DFT results

With DFT (PBEsol), we obtain for RbIBr6 in R-3m a Voigt–Reuss–Hill shear modulus of 5.37 GPa, a Young's modulus (Voigt–Reuss–Hill average) of 13.77 GPa, an elastic stiffness constant C11 of 13.12 GPa, an elastic stiffness constant C12 of 5.75 GPa and an elastic stiffness constant C13 of 11.77 GPa.
Calculations on PrLuSe3 in Cmcm with DFT (PBEsol) yield a lattice parameter a of 3.964 Å, a unit cell dimension b of 12.86 Å, a lattice parameter c of 9.829 Å, a crystal density of 7.328 g cm⁻³ and an average nearest-neighbor distance ⟨dNN⟩ of 2.769 Å. When it is measured, a = 4.005, b = 12.996, c = 9.865 Å (193 K, diffraction, on the paper's own axes).
Calculations on Pb5CdTe6 in P-3m1 (at 2 GPa) with GFN1-xTB (tight binding) yield an average volume per atom of 29.3 Å^3/atom.
With SevenNet-0 (machine-learned potential), we obtain for Zn2Si2As3Sb in C2 a min. optical phonon freq. at Γ (imag. as negative) of 61.43 cm^-1.
Calculations on La2YBiTe2 in Imm2 (+1.2% uniaxial strain along [001]) with DFT-LDA yield a calculated bandgap energy of 0.00 eV.
Calculations on Zr4VCrN6 in C2/m with PBEsol+DMFT yield a largest long-lived d-shell local moment in the paramagnetic state of 1.619 μ_B and a largest instantaneous d-shell magnetic moment of 2.400 μ_B.
With vdW-DF-cx, we obtain for MgAu8 in I4/mmm (remark: doubtful: it includes the strain energy of another functional's geometry) a formation enthalpy of -0.19 eV/atom.
With DFT (PBEsol), we obtain for yttrium borate (YBO3) in R-3c a min. optical phonon freq. at Γ (imag. as negative) of 104.0 cm^-1, an orientationally averaged electronic relative permittivity εr,∞ of 3.440, an E_onset (α = 10 μm⁻¹) of 6.105 eV, a R at 589 nm of 9.755 %, a refractive index at 589 nm of 1.908 and a k (589 nm) of 0.000.